Calculated properties

Crystal	Symmetry	Case	observed	Theory	Calculated band gap [eV]
Y2TeSeS	R3m	-	-	HSE06 hybrid DFT	1.4
NaPdGe	I-42m	-	-	r2SCAN meta-GGA	0.0
RhAl	P2₁3, cubic	-	-	r2SCAN meta-GGA	0.0
ZrW₁₅	Pm3̄m, cubic	spin-unpolarized	-	GGA-PBE	0.0
BeV₄N₅	R3m, rhombohedral	-	-	r2SCAN meta-GGA	0.0
Lu2Hf2O7	Cmmm	-	-	HSE06 hybrid DFT	3.3
TiFe₅Al₂	I4₁/amd, tetragonal	-	-	r2SCAN meta-GGA	0.0
BaSiO3	Cmc21	-	-	PBE0	6.5
Cu₃NbS₄	I4̄2m, tetragonal	-	-	r2SCAN+rVV10	1.0
GdOF	Pnma, orthorhombic	-	-	r2SCAN meta-GGA	4.8
CsHgSbSe3	Cmcm	-	band gap = 1.6 eV (powder, diffuse reflectance)	HSE06 hybrid DFT	1.0
V₁₅Bi	Pm3̄m, cubic	-	-	GGA-PBEsol	0.0
ordered Rb₀.₅Li₀.₅Br	Cmcm, orthorhombic	-	-	HSE06 hybrid DFT	5.6
Sr2OsH6	Fm-3m	-	-	HSE06 hybrid DFT	3.7
CaAl₂ThO₆	R32, rhombohedral	-	-	r2SCAN meta-GGA	5.2
NaAcS2	P63/mmc	-	-	HSEsol	3.3